Within PBE, Hg₂AsI in R3m, #160 (-0.8% biaxial strain in the (0001) plane) is found to have a near-Fermi-level density of states (DOS, window half-width ≈ 0.2 eV) of 0.087 states/eV per atom, an E(ε) − E(0) of 1.092 meV atom⁻¹ and an avg. in-plane stress (+ = tension) of -0.588 GPa. ScZn₅ in P6/mmm, #191 (on the lattice of ScNi5) was studied in LDA, where its near-Fermi-level density of states (DOS, window half-width ≈ 0.2 eV) equals 0.341 states/eV per atom. PtSeTe in P3m1 (-2.4% uniaxial strain along [11-20]) was studied in PBEsol, where its near-Fermi-level density of states (DOS, window half-width ≈ 0.2 eV) equals 0.344 states/eV per atom, its E(ε) − E(0) equals 4.843 meV atom⁻¹ and its σ (uniaxial, tension positive) equals -2.854 GPa. Within LDA, Au₄PbSiP₂Bi₂ in Amm2, #38 (on the lattice of Au4PbSiP2Sb2) is found to have a near-Fermi-level density of states (DOS, window half-width ≈ 0.2 eV) of 0.357 states/eV per atom. Within LDA, CoNi in P4/mmm, #123 (+0.75% biaxial strain in the (001) plane) is found to have a near-Fermi-level density of states (DOS, window half-width ≈ 0.2 eV) of 1.218 states/eV per atom, a spin polarisation near the Fermi level of -70.54 % and a largest atomic spin magnetic moment of 1.596 μ_B. Experiment gives unstrained CoNi (alloy, Fm-3m) an ordered moment of 1.8 μB (for Co, neutron diffuse scattering). Within vdW-DF, ordered FeS₀.₇₅Te₀.₂₅ in P4mm, #99 (+3% biaxial strain in the (001) plane) (remark: doubtful) is found to have a near-Fermi-level density of states (DOS, window half-width ≈ 0.2 eV) of 0.609 states/eV per atom. NbMoSe4 in P-6m2 (+1.5% biaxial strain in the (0001) plane, other dimensions held) was studied in rev-vdW-DF2, where its near-Fermi-level density of states (DOS, window half-width ≈ 0.2 eV) equals 0.486 states/eV per atom, its E(ε) − E(0) equals 5.352 meV atom⁻¹ and its avg. in-plane stress (+ = tension) equals 2.857 GPa. Within PBE, KCuVN₂ in P4̄m2, #115 is found to have a near-Fermi-level density of states (DOS, window half-width ≈ 0.2 eV) of 0.344 states/eV per atom, a spin polarisation near the Fermi level of 60.31 % and a largest atomic spin magnetic moment of 0.914 μ_B. WMoN₂Br₂ in P6̄m2, #187 (at 15 GPa) was studied in PBE+D3(BJ), where its near-Fermi-level density of states (DOS, window half-width ≈ 0.2 eV) equals 0.571 states/eV per atom. AgGaSeTe in P3m1, #156 (on the lattice of InGaSeTe) was studied in LDA, where its near-Fermi-level density of states (DOS, window half-width ≈ 0.2 eV) equals 0.678 states/eV per atom. Within PBE, PdAgCuIn in P3m1 is found to have a near-Fermi-level density of states (DOS, window half-width ≈ 0.2 eV) of 0.343 states/eV per atom and an avg. Fermi velocity v_F of 8.323 10⁵ m/s. Within revPBE, TiTaCo2 in P4/mmm is found to have a near-Fermi-level density of states (DOS, window half-width ≈ 0.2 eV) of 0.855 states/eV per atom and an avg. Fermi velocity v_F of 2.706 10⁵ m/s.